DFT results

lonsdaleite (C) [P63/mmc] | PET-OMAD-S (machine-learned potential) (remark: without LO-TO splitting) | top optical phonon: 1279 cm⁻¹ [experiment: C (diamond, Fd-3m): highest zone-centre phonon = 1332 cm⁻¹ (single crystal, Raman)]
InH2F [P4/mmm] | PBEsol (remark: without LO-TO splitting) | top optical phonon: 1627 cm⁻¹
Ti2SnBa3O9 [P4/mmm] | MACE-MPA-0 (machine-learned potential) (remark: without LO-TO splitting) | top optical phonon: 653 cm⁻¹
4H-Ge, +5.4% shear strain between [1-100] and [11-20] | PBE (remark: without LO-TO splitting) | top optical phonon: 278 cm⁻¹ [experiment: unstrained Ge (diamond type, Fd-3m): highest zone-centre phonon = 301 cm⁻¹ (Raman scattering)]
FeZr2 [I4/mcm], +1.5% uniaxial strain along [100] | PBEsol (remark: without LO-TO splitting) | top optical phonon: 254 cm⁻¹
Cr4AlCuS8 [F-43m] | PBE (remark: without LO-TO splitting) | top optical phonon: 398 cm⁻¹
GaAlSb2 [P-4m2] | LDA (remark: without LO-TO splitting) | top optical phonon: 334 cm⁻¹
Pt4ZrSc [F-43m] | PET-OMat-S (machine-learned potential) (remark: without LO-TO splitting) | top optical phonon: 260 cm⁻¹
S2MoO9 [Cmmm] | PET-OMat-S (machine-learned potential) (remark: without LO-TO splitting) | top optical phonon: 858 cm⁻¹
argutite (GeO2) | PBE+D3(BJ)-ATM (remark: without LO-TO splitting) | top optical phonon: 805 cm⁻¹ [experiment: highest zone-centre phonon = 870 cm⁻¹ (rutile, single crystal, B2g, Raman)]
rutile-type IrO2, -0.75% biaxial strain in the (001) plane | PBEsol (remark: without LO-TO splitting) | top optical phonon: 774 cm⁻¹ [experiment: unstrained IrO2 (rutile, P42/mnm): highest zone-centre phonon = 752 cm⁻¹ (A1g, highest of Raman-active modes only, Raman scattering)]
TiSiO4 [Cmmm] | WC (remark: without LO-TO splitting) | top optical phonon: 853 cm⁻¹
hexagonal HfB2, +1.6% uniaxial strain along [0001], other dimensions held | PBEsol (remark: without LO-TO splitting) | top optical phonon: 826 cm⁻¹
ZnAl2O4 [Fd-3m], on the lattice of CdAl2O4 | LDA (remark: without LO-TO splitting) | top optical phonon: 677 cm⁻¹ [experiment: unstrained ZnAl2O4 (Fd-3m): highest zone-centre phonon = 758 cm⁻¹ (single crystal, Raman)]
PbPt [P63/mmc] | MACE-MPA-0 (machine-learned potential) (remark: without LO-TO splitting) | top optical phonon: 134 cm⁻¹
alpha-AlLi3H6, +2% uniaxial strain along [0001] | PBEsol (remark: without LO-TO splitting) | top optical phonon: 1607 cm⁻¹ [experiment: unstrained AlLi3H6 (R-3): highest zone-centre phonon = 1604 cm⁻¹ (Raman)]
HfTa2Nb2N5 [I4mm] | PBEsol (remark: without LO-TO splitting) | top optical phonon: 618 cm⁻¹
AlBNP [P3m1], -1% biaxial strain in the (0001) plane | PBE (remark: without LO-TO splitting) | top optical phonon: 835 cm⁻¹
CoPdAgIn [F-43m], at 4 GPa | PBEsol (remark: without LO-TO splitting) | top optical phonon: 191 cm⁻¹
AlGaAg [R-3m] | PET-OMat-S (machine-learned potential) (remark: without LO-TO splitting) | top optical phonon: 229 cm⁻¹
NbVTe5 [Amm2] | PET-OMat-S (machine-learned potential) (remark: without LO-TO splitting) | top optical phonon: 231 cm⁻¹
CsCl-type CsBr [Pm-3m], -1.2% biaxial strain in the (110) plane | LDA (remark: without LO-TO splitting) | top optical phonon: 93 cm⁻¹ [experiment: unstrained CsBr (Pm-3m): highest zone-centre phonon = 76.39 cm⁻¹ (measured phonon dispersion)]
SnNbSr2O6 [P4/mmm] | SevenNet-l3i5 (machine-learned potential) (remark: without LO-TO splitting) | top optical phonon: 632 cm⁻¹
MoSeTe [P-6m2], +1.5% shear strain between [11-20] and [0001] | rVV10 (remark: without LO-TO splitting) | top optical phonon: 316 cm⁻¹